DFT results

crystal & symmetry & system & method & V/N [A^3/atom] & observed \\
\hline
Hf5PbSe8 & C2/m & +2% biaxial strain in the (100) plane & rVV10 & 25 & - \\
Be2Cd3SSe4 & I-4m2, no. 119 & biaxial ε_∥ = -3%, (001) plane & PBEsol & 22 & - \\
MgHg5S3Te3 & P3m1 & - & PBEsol & 30 & - \\
cubic mercuric telluride & F-43m, no. 216 & biaxial ε_∥ = -3%, (110) plane & LDA & 33 & unstrained HgTe (F-43m): volume = 34.01 Å³/atom (diffraction) \\